Calculated properties

LDA run on Cu3Ti (Pmmn), [100] axis strained uniaxially by -1% finished: density of electronic states g(E) within roughly 0.2 eV on either side of the Fermi level = 0.664 states/eV per atom
PBEsol run on Cu2HgGeS2Te2 (Fmm2) finished: density of electronic states g(E) within roughly 0.2 eV on either side of the Fermi level = 0.117 states/eV per atom, shear modulus (VRH average) = 21.79 GPa, Hill-averaged Young's modulus = 58.57 GPa, Hill-averaged Poisson ratio = 0.344, vL (polycrystal) = 3.799 km s⁻¹, polycrystalline shear wave velocity = 1.853 km s⁻¹
HSEsol run on MoNbS3Se (P3m1), [11-20] axis strained uniaxially by +0.75% finished: density of electronic states g(E) within roughly 0.2 eV on either side of the Fermi level = 0.385 states/eV per atom
r2SCAN run on CaAg4P2 (Cmmm), +1.6% biaxial strain in the (001) plane, other dimensions held finished: density of electronic states g(E) within roughly 0.2 eV on either side of the Fermi level = 0.253 states/eV per atom, strain-induced change in total energy = 5.544 meV per atom, mean in-plane normal stress in the tension-positive convention = 2.883 GPa
PBEsol+SOC run on Sr2Cu2CoO2S2 (I4/mmm) finished: density of electronic states g(E) within roughly 0.2 eV on either side of the Fermi level = 0.387 states/eV per atom, largest local spin magnetic moment μ_spin = 1.608 Bohr magnetons, maximum on-site orbital magnetic moment (absolute value) = 0.077 Bohr magnetons; vs experimental value: ordered moment = 3.81 μB (for Co, powder neutron diffraction)
optB86b-vdW run on Sn (C2/m) finished: density of electronic states g(E) within roughly 0.2 eV on either side of the Fermi level = 0.075 states/eV per atom
r2SCAN run on GaPdRuZr (F-43m), keeping the ZrRuCoGa lattice finished: density of electronic states g(E) within roughly 0.2 eV on either side of the Fermi level = 0.614 states/eV per atom, mean magnitude of the group velocity on the Fermi surface = 4.153 10⁵ m/s, intraband plasma frequency ωp (isotropic average) = 4.607 eV, orientation-averaged ρλ product = 10.44 10⁻¹⁶ Ω m²
HSE06 run on CuRh2Mo (Pmmm) finished: density of electronic states g(E) within roughly 0.2 eV on either side of the Fermi level = 0.426 states/eV per atom, mean magnitude of the group velocity on the Fermi surface = 7.242 10⁵ m/s